* GaRhF6 (R-3), cell parameters taken from InRhF6: r2SCAN0 theoretical E_gap 4.99 eV
* ScAlSi (I4/mmm), cell parameters taken from ScAlGe: HSE06 hybrid DFT theoretical E_gap 0.00 eV
* Ba3HfZr2O9 (P-3m1), applied [0001]–[11-20] shear of +1.12%: SCAN0 theoretical E_gap 5.91 eV
* ScZrN2 (R-3m): DFT (PBEsol) theoretical E_gap 0.00 eV
* Hf2TaInC (P4/mmm): HSE06 hybrid DFT theoretical E_gap 0.00 eV
* MgNiO2 (P4/mmm): PBEsol+SOC theoretical E_gap 0.00 eV
* MgHg3SSe2Te (Cm), biaxially strained by +2.4% in the (100) plane: mBJ theoretical E_gap 0.81 eV
* LaYBi2 (R-3m), biaxially strained by +0.5% in the (10-10) plane: DFT (PBEsol) theoretical E_gap 0.00 eV
* MgNbPt2 (P4/mmm): PBEsol+DMFT theoretical E_gap 0.00 eV
* ordered In0.25Al0.75Sb (Amm2): GLLB-SC theoretical E_gap 1.38 eV
* CdPt2In (Pmm2): HISS theoretical E_gap 0.00 eV
* Y2S3 (C2/c): TASK theoretical E_gap 2.94 eV; vs experimental value: Y2S3 (monoclinic, P21/m): band gap 2.58 eV
* Ag2HgGeSe3Te (Cm), under 3 GPa pressure: DFT-LDA theoretical E_gap 0.00 eV
* t-HfO2: SCAN+rVV10 theoretical E_gap 5.26 eV; vs experimental value: HfO2 (phase not stated): band gap 5.6 eV (approximate, gate dielectric)
* Mg2CdO3 (P-3m1): DSH theoretical E_gap 4.91 eV
* ordered InP0.4Sb0.6 (R3m): PBE0-1/3 theoretical E_gap 0.90 eV
* CaInGaTe4 (I-4): DFT-LDA theoretical E_gap 0.60 eV
* CuAu-I-type PtMn, biaxially strained by +2.25% in the (110) plane: PBEsol+DMFT theoretical E_gap 0.00 eV; vs experimental value: unstrained PtMn (P4/mmm): band gap 0 eV (metallic, no gap)
* NbAs2 (C2/m), (001)-plane biaxial strain: +1.5%, cell clamped out of plane: HSE06 hybrid DFT theoretical E_gap 0.00 eV; vs experimental value: unstrained NbAs2 (C2/m): band gap 0 eV (a metal, no gap)
* Cs2Li4PSb (Pmm2): HSEsol+SOC theoretical E_gap 1.24 eV
* VSn3O8 (Immm): HSE06 hybrid DFT theoretical E_gap 3.08 eV
* ordered Sc0.875Ga0.125N (Cmmm), cell parameters taken from Sc7InN8: HSE06 hybrid DFT theoretical E_gap 1.38 eV
* Ag3TaS3Te (R3m): BEEF-vdW theoretical E_gap 1.74 eV
* Ba4LiAg3P4 (Imm2): SCAN0 theoretical E_gap 1.79 eV
* Ti2RhPtPb2 (P-6m2): OFR2 theoretical E_gap 0.00 eV
* Lu3RhNi2 (P4/mmm): HSE06 hybrid DFT theoretical E_gap 0.00 eV
* InTaSe4 (P2/c), uniaxial [100] strain of +2%, laterally clamped: DFT (PBEsol) theoretical E_gap 0.00 eV
* PdO2 (P-3m1): DD-PBE0 theoretical E_gap 2.02 eV
* Mg2AuCu (Fm-3m): DFT (PBEsol) theoretical E_gap 0.00 eV
* Ag2Ga2S3Te (C2), -3% biaxial strain in the (001) plane: DD-RSH-CAM theoretical E_gap 2.41 eV
* MgGeO3 (P2_1/m): DD-RSH-CAM theoretical E_gap 7.00 eV; vs experimental value: MgGeO3 (Pbca): optical gap 5.68 eV (polycrystal, 295 K, diffuse reflectance)
* TaAsP (P4/nmm): r2SCAN meta-GGA theoretical E_gap 0.00 eV